DFT results

According to HISS+SOC, Au3Cu5 (Cmmm) has a volume of 14.0 Å³ per atom.
At the MACE-MPA-0 (machine-learned potential) level, ScCuIn (P63/mmc) shows a volume of 19.0 Å³ per atom.
At the N12 level, Sr6S5 (C2/m) shows a volume of 29.1 Å³ per atom.
According to PET-OMat-S (machine-learned potential), In2GeS (R-3m) has a volume of 23.5 Å³ per atom.
According to LDA, Cr3Si-type Nb3Rh has a volume of 16.3 Å³ per atom. As measured, it has a volume of 16.73 Å³/atom (diffraction).
According to PET-OMat-S (machine-learned potential), HfCuAg (I4mm) has a volume of 17.0 Å³ per atom.
At the PET-OMat-S (machine-learned potential) level, PbZrO3 (P21/m) (at 16 GPa) shows a volume of 12.7 Å³ per atom. Experiment gives PbZrO3 (Pbam) at ambient pressure a volume of 14.25 Å³/atom (300 K, diffraction).
At the r2SCAN+D4 level, zinc-blende GaSb (F-43m) (-1.5% biaxial strain in the (110) plane) shows a volume of 27.8 Å³ per atom.
According to rigid-ion Morse (force field), periclase (MgO) has a volume of 9.5 Å³ per atom. As measured, MgO (Fm-3m) has a volume of 9.44 Å³/atom (diffraction).
At the MACE-MPA-0 (machine-learned potential) level, Co2C (Pnnm) shows a volume of 9.1 Å³ per atom. Experimentally, it has a volume of 9.38 Å³/atom (diffraction).
At the PET-MAD-S 1.6 (machine-learned potential) level, CsRbNaAlH6 (F-43m) ((001) in-plane biaxial strain of -1%) shows a volume of 14.9 Å³ per atom.
According to EAM (force field), Mo2Co (I4/mcm) has a volume of 14.3 Å³ per atom.
At the AM05 level, ordered Hf0.5Ti1.5P (I4mm) shows a volume of 15.0 Å³ per atom.
According to HSE06, TiRh5 (Cmmm) has a volume of 13.7 Å³ per atom.
According to HSE06, Co3CuAl2 (P4mm) ((001) in-plane biaxial strain of -3%) (remark: doubtful: the cell isn't fully relaxed) has a volume of 12.4 Å³ per atom.
At the r2SCAN level, omega-phase Nb shows a volume of 18.4 Å³ per atom. As measured, Nb (Im-3m) has a volume of 18.56 Å³/atom (diffraction).
According to HISS, ordered Hf0.5Ti0.5NiGe (R3m) has a volume of 15.4 Å³ per atom.
According to MS-PBEl, MnCoNiAl (F-43m) has a volume of 11.8 Å³ per atom.
At the PET-OMat-S (machine-learned potential) level, SrMg2PAs (P3m1) shows a volume of 24.5 Å³ per atom.
According to PBEsol, ScMn2Si2 (I4/mmm) (remark: doubtful: it relaxed to a cell whose proportions differ from the given one's by over 8%) has a volume of 14.1 Å³ per atom.
At the MACE-MPA-0 (machine-learned potential) level, MoTe2 (Pnnm) shows a volume of 23.5 Å³ per atom. When MoTe2 (P63/mmc) is measured, the volume is 24.96 Å³/atom (diffraction).
At the AM05+U level, Cu3TaSe3Te (R3m) shows a volume of 23.6 Å³ per atom.
At the r2SCAN level, CdB2GeO6 (R-3) shows a volume of 9.7 Å³ per atom.
According to LDA, Hg3SSe2 (P3m1) (-0.8% strain applied along the [11-20] axis) has a volume of 27.0 Å³ per atom.